Calculated properties

MgFeC4N4 (space group Cmmm)
functional: r2SCAN meta-GGA
largest atomic magnetic moment: 1.47 μ_B
μ_0M: 0.00 T
min(E_non-FM) − E_FM: -49.8 meV per magnetic atom

MnRbF4 (space group C2/m)
functional: r2SCAN+U
largest atomic magnetic moment: 3.29 μ_B
μ_0M: 0.49 T
min(E_non-FM) − E_FM: 0.0 meV per magnetic atom
experiment: MnRbF4 (phase not stated): ordered moment 2.47 μB (for Mn, 1.5 K, neutron powder diffraction)

Cs3MnSiO5 (space group Pmc21)
functional: r2SCAN+U
largest atomic magnetic moment: 3.11 μ_B
μ_0M: 0.00 T
min(E_non-FM) − E_FM: -79 meV per magnetic atom

In2EuP2 (space group P6_3/mmc)
functional: r2SCAN+rVV10
remark: the magnetic order is undecided
largest atomic magnetic moment: 6.81 μ_B
μ_0M: 0.65 T
Fermi-level spin polarization magnitude: 100 %
min(E_non-FM) − E_FM: 1 meV per magnetic atom
experiment: net moment 1.41 μB/atom (in a canted ferromagnet, from the saturation magnetisation, on a single crystal)